Relaxed structures from a DFT study of S on O's site in WO3 (P21/c)

They can include metastable forms and reference structures, such as a clean host or a free molecule. Learned potentials proposed many of the starting structures, and made any amorphous part.

A periodic cell (O47SW16, charge +4), relaxed in r2SCAN with forces of up to 0.19 eV/Å left:
64
Lattice="0 -10.3897 0 10.5708 0 0.0118 5.0934 -5.1948 7.7434" pbc="T T T"
O 9.303 -6.738 0.043
O 6.727 -3.508 0.008
O 4.004 -1.571 0.02
O 9.169 -1.634 0.037
O 3.817 -6.863 0.084
O 10.41 -10.136 1.486
W 1.3 -9.122 1.503
O 5.042 -5.005 1.627
O 5.056 -10.189 1.726
W 6.425 -9.017 1.691
O 7.74 -5.339 1.744
O 10.338 -4.996 1.736
W 1.17 -3.854 1.664
O 2.456 -10.485 1.794
O 7.756 -10.507 1.811
O 2.43 -5.342 1.782
W 6.504 -4.054 1.867
W 9.1 -1.331 1.932
O 8.073 -7.949 2.126
O 5.405 -7.519 2.12
O 2.795 -2.769 2.108
O 5.505 -2.394 2.147
O 10.756 -2.306 2.096
W 3.957 -11.786 2.198
O 10.81 -7.644 2.223
W 9.278 -6.614 2.204
W 3.756 -6.521 2.267
O 8.099 -2.739 2.292
O 2.737 -7.983 2.403
O 9.559 -11.06 3.833
O 6.491 -9.318 3.823
O 6.441 -4.285 3.812
O 11.778 -4.106 3.836
O 3.909 -11.473 3.918
O 9.196 -6.244 3.913
O 3.942 -6.069 3.967
S 11.086 -10.869 4.321
O 7.573 -12.747 5.366
W 6.414 -8.95 5.533
O 12.861 -7.516 5.473
O 4.964 -13.23 5.621
O 10.122 -13.211 5.588
O 10.216 -8.106 5.58
O 4.878 -7.964 5.564
O 7.593 -7.575 5.596
W 6.53 -3.909 5.558
W 11.683 -3.775 5.55
O 12.881 -12.807 5.659
O 10.692 -10.771 5.913
O 13.186 -10.202 5.854
O 7.992 -4.993 5.938
O 5.328 -10.568 5.994
O 7.955 -10.21 6.046
W 11.866 -8.881 5.961
W 9.203 -6.501 6.041
W 14.433 -6.327 6.023
O 10.661 -5.43 6
W 8.913 -11.716 6.137
W 14.489 -11.695 6.053
O 13.259 -4.991 6.055
O 5.394 -5.378 6.159
O 6.62 -13.839 7.581
O 11.639 -13.997 7.703
O 6.362 -8.793 7.68

A periodic cell (O47SW16, charge +6), relaxed in r2SCAN with forces of up to 0.21 eV/Å left:
64
Lattice="0 -10.3897 0 10.5708 0 0.0118 5.0934 -5.1948 7.7434" pbc="T T T"
O 9.441 -6.79 0.075
O 3.953 -1.408 0.093
O 6.745 -3.379 0.164
O 10.258 -10.265 1.311
W 1.112 -9.254 1.506
O 5.104 -4.894 1.512
O 2.43 -5.431 1.629
W 1.115 -3.82 1.614
O 7.657 -10.602 1.666
W 6.375 -8.998 1.668
O 7.781 -5.425 1.797
O 10.398 -5.139 1.839
O 4.982 -10.163 1.896
O 8.132 -8.045 2.01
O 2.723 -2.779 1.969
O 2.315 -10.392 2.115
O 5.472 -7.469 2.094
W 6.719 -4.047 2.092
O 10.642 -2.414 2.059
W 3.969 -11.834 2.242
W 9.036 -11.625 2.163
W 9.339 -6.714 2.235
W 3.961 -6.155 2.197
O 5.437 -2.437 2.26
O 10.914 -7.828 2.424
O 8.064 -2.81 2.394
O 3.119 -7.945 2.893
O 9.247 -11.198 3.836
O 6.639 -9.355 3.818
O 11.882 -4.141 3.807
O 9.14 -6.405 3.931
O 3.992 -5.705 3.878
O 6.402 -4.373 3.878
O 3.788 -11.606 3.976
S 3.391 -8.649 4.215
O 4.615 -7.959 4.973
O 12.87 -7.902 5.161
O 7.551 -12.745 5.391
O 10.18 -13.198 5.461
W 11.752 -3.884 5.518
O 4.921 -13.253 5.64
W 6.653 -9.182 5.556
W 6.454 -14.168 5.651
O 12.877 -12.874 5.744
O 10.241 -8.052 5.718
O 7.524 -7.592 5.707
O 5.26 -10.528 5.883
O 10.603 -5.425 5.92
O 7.971 -4.964 5.94
O 8.015 -10.233 6.037
W 9.131 -11.825 6.058
W 14.381 -11.64 6.104
O 13.136 -10.27 6.099
W 9.071 -6.392 6.098
W 14.466 -6.333 6.052
O 13.184 -5.107 6.088
O 5.409 -5.425 6.235
O 10.616 -10.629 6.252
W 11.586 -9.09 6.261
O 6.641 -13.879 7.627
O 6.174 -8.84 7.602
O 14.264 -7.008 7.642
O 11.488 -14.058 7.674
O 8.96 -12.183 7.736

A periodic cell (O119SW40, charge +6), relaxed in r2SCAN with forces of up to 0.13 eV/Å left:
160
Lattice="5.0934 -10.3897 7.7434 -10.3788 -5.1948 -7.7494 5.4774 -10.3897 -7.7316" pbc="T T T"
W -3.902 -14.383 -13.912
O -2.645 -15.501 -13.291
O -6.249 -11.356 -11.564
O -0.949 -16.659 -11.501
S -1.49 -13.796 -11.233
O -0.261 -13.142 -10.433
O -2.576 -13.046 -10.318
O -2.576 -18.009 -9.925
O -5.172 -13.193 -9.901
O 0.059 -18.374 -9.782
O -2.331 -15.438 -9.456
W -0.974 -11.433 -9.459
O -7.51 -10.196 -9.459
O -2.24 -10.2 -9.465
W -1.032 -21.949 -9.362
O -2.203 -20.566 -9.367
W -1.049 -16.855 -9.391
O -4.885 -15.805 -9.367
O 0.352 -15.672 -9.409
W -6.326 -11.542 -9.398
O -4.805 -10.562 -9.395
W -3.908 -14.332 -9.303
O 0.542 -10.557 -9.3
O 1.623 -19.228 -7.755
O 1.456 -13.97 -7.845
O -1.142 -12.083 -7.84
O -3.704 -8.723 -7.799
O -1.059 -22.44 -7.67
O -1.178 -17.184 -7.675
O 4.04 -12.061 -7.722
O -6.386 -11.976 -7.698
O -6.592 -6.689 -7.662
O -3.783 -13.829 -7.628
O 5.061 -10.213 -6.254
O 0.023 -20.675 -6.067
W 1.51 -19.628 -6.054
O 2.575 -15.802 -6.094
O -0.121 -15.401 -6.092
O 5.194 -15.367 -6.066
W 1.405 -14.426 -6.134
O -2.672 -10.563 -6.076
O 2.552 -10.618 -6.05
O -0.093 -10.177 -6.133
O -5.334 -10.088 -6.073
W 1.44 -9.188 -6.102
W -3.712 -9.1 -6.093
O 2.662 -21.073 -5.981
O -2.704 -15.786 -5.972
O -5.449 -4.912 -6.019
W -3.843 -14.445 -5.706
O 0.391 -18.024 -5.607
O 0.365 -12.793 -5.63
O 5.591 -12.776 -5.603
O -7.691 -7.874 -5.575
O 0.356 -7.582 -5.575
O -4.972 -7.54 -5.638
W -1.242 -22.115 -5.523
O -2.306 -18.393 -5.533
O 3.008 -18.409 -5.541
W -1.105 -17.02 -5.525
W 4.135 -16.975 -5.528
O 2.917 -13.26 -5.514
O -2.325 -13.163 -5.544
O -4.907 -12.728 -5.483
W 4.029 -11.865 -5.549
W -1.133 -11.781 -5.547
W -6.3 -11.573 -5.514
O 3.005 -8.005 -5.523
O -2.325 -7.936 -5.535
W -6.457 -6.561 -5.503
W -1.114 -6.518 -5.533
O 0.478 -23.297 -5.369
O 3.362 -23.507 -4.813
O 1.371 -19.773 -3.912
O -3.931 -14.674 -3.868
O 1.304 -14.671 -3.931
O 6.694 -14.603 -3.909
O -3.911 -9.363 -3.916
O 1.409 -9.441 -3.927
O -3.881 -4.269 -3.912
O 4.325 -21.335 -3.843
O -1.172 -16.608 -3.823
O 4.082 -16.561 -3.828
O -1.144 -11.385 -3.847
O 4.054 -11.397 -3.846
O -6.434 -11.246 -3.8
O -1.157 -6.175 -3.815
O 2.57 -7.603 -2.273
W 1.316 -19.336 -2.212
W 6.691 -19.294 -2.216
O -2.834 -17.989 -2.182
O 2.499 -17.97 -2.199
O 7.814 -17.9 -2.215
W 1.209 -14.397 -2.209
W 6.674 -14.233 -2.205
O -5.48 -13.192 -2.179
O -0.205 -13.228 -2.159
O 5.122 -13.195 -2.167
O -2.805 -12.783 -2.211
O 2.429 -12.834 -2.182
W 1.54 -9.065 -2.226
W -3.874 -9.023 -2.2
O -2.761 -7.575 -2.202
W -3.713 -3.978 -2.188
W 1.259 -3.841 -2.201
O -0.231 -2.826 -2.191
O -2.894 -2.368 -2.217
O -0.224 -18.393 -2.116
O 5.116 -18.373 -2.147
W -3.948 -14.137 -2.092
O -0.133 -8.085 -2.125
O -2.42 -15.371 -1.771
O -2.377 -10.202 -1.766
O -2.345 -5.006 -1.752
O 8.159 -20.54 -1.71
W -1.412 -16.858 -1.655
W 4.029 -16.781 -1.661
O 0.231 -15.868 -1.678
O 5.554 -15.773 -1.675
O 2.856 -15.375 -1.736
W 3.86 -11.857 -1.715
O -4.983 -10.587 -1.656
O 2.918 -10.216 -1.733
W -1.122 -6.62 -1.689
O 0.279 -5.442 -1.675
O -5.049 -15.794 -1.634
W -1.179 -11.596 -1.641
O 0.309 -10.603 -1.621
O -3.88 -13.915 -0.098
O 1.508 -8.656 -0.063
O 1.306 -3.581 -0.071
O 6.667 -19.104 -0.04
O 3.937 -17.167 0.047
O 1.285 -14.009 -0.05
O 6.631 -13.963 -0.026
O 3.892 -12.066 0.019
O -1.305 -6.854 0.029
O -1.34 -11.997 0.07
O -0.179 -9.995 1.554
W 1.235 -3.977 1.639
O 2.398 -15.745 1.723
O 5.042 -15.363 1.682
W 1.215 -14.37 1.662
W 6.524 -14.28 1.685
O 2.439 -10.535 1.693
O 5.019 -10.147 1.686
W 1.507 -8.954 1.659
O 2.433 -5.336 1.716
O 7.738 -15.776 1.763
O 5.463 -12.749 2.129
O 0.271 -12.648 2.136
O 0.214 -7.531 2.15
O 2.778 -13.18 2.208
W 3.871 -11.772 2.206
W -1.069 -11.4 2.184
O 2.865 -7.891 2.216
O 6.454 -14.602 3.833
O 1.236 -9.34 3.816
O 3.887 -11.369 3.911
W 3.792 -11.578 6.072
